Simulation summary

| crystal | symmetry | system | method | atomic volume [Å³/atom] | experiment |
|---|---|---|---|---|---|
| V2Mo3 | R-3m | - | vdW-DF-cx | 14.5 | - |
| ordered Mg0.5Zn0.5O | Pmmn | - | r2SCAN | 9.5 | - |
| Sn2Si3C4Ge | P3m1 | +1% uniaxial strain along [11-20] | PBEsol | 14.5 | - |
| Hf3CuAl3Si2 | P-62m | - | TPSS | 16.1 | - |
| PdNi2AgSn2 | Cmmm | (100) biaxial strain, ε = +2.4% | HSE06 | 18.2 | - |
| Ti3TaIn2 | P4/mmm | pressure: 5 GPa | PBEsol | 17.4 | - |
| cuprous aluminum tetrachloride | I-4 | - | vdW-DF-cx | 23.0 | CuAlCl4 (Pna21): volume = 25.06 Å³/atom (293 K, diffraction) |
| Li2Tl2STe3 | C2 | - | r²SCAN+D3(BJ)-ATM | 30.8 | - |
| ordered MgSe0.4Te0.6 | I-4m2 | - | HISS | 30.4 | - |
| Zn2InN | P6_3/mmc | - | r2SCAN | 15.3 | - |
| In5AlN6 | P3m1 | - | HSE06 | 14.6 | - |
| HfSi7 | Fm-3m | - | OFR2 | 14.8 | - |